{"compound": "B2 MgAg", "space_group": "Pm3̄m", "method": "PBEsol", "atomic volume [Å³/atom]": 17.7, "measured": "volume 16.85 Å³/atom (diffraction)"}
{"compound": "paraelectric LiNbO₃", "system": "pressure: 10 GPa", "method": "PBE", "atomic volume [Å³/atom]": 10.2, "measured": "LiNbO3 (R-3c) at ambient pressure: volume 10.29 Å³/atom (diffraction)"}
{"compound": "Sr4Cd4Pb3Te3", "space_group": "Cm", "system": "-3% biaxial strain in the (001) plane", "method": "PET-OMAD-S (machine-learned potential)", "atomic volume [Å³/atom]": 30.8}
{"compound": "Be₅Sc", "space_group": "P6/mmm", "method": "PBEsol", "atomic volume [Å³/atom]": 10.2}
{"compound": "TaWS2Se2", "space_group": "P3m1", "method": "r2SCAN+D3(BJ)", "atomic volume [Å³/atom]": 20.0}
{"compound": "Si₈C₃Ge₅", "space_group": "Cm", "method": "PET-OMat-S (machine-learned potential)", "atomic volume [Å³/atom]": 17.0}
{"compound": "Ti₂Sn", "space_group": "P6₃/mmc", "method": "PBE", "atomic volume [Å³/atom]": 18.4, "measured": "volume 17.81 Å³/atom (diffraction)"}
{"compound": "Fe₂Co₃Ni₃", "space_group": "Pmmm", "method": "PBEsol", "atomic volume [Å³/atom]": 10.6}